When monoclinic GaVO<sub>4</sub> (P2/c) is calculated with r2SCAN, the average distance from Ga to its 6 nearest neighbors is 1.989 Å.
Measurements on BiSeI (Pnma) find a formation enthalpy of -102.7 kJ/mol (powder, 298 K, EMF of concentration cells). We ran optPBE-vdW on hexagonal BiSeI (P6<sub>3</sub>mc) and found that its E<sub>f</sub> is -0.60 eV/atom.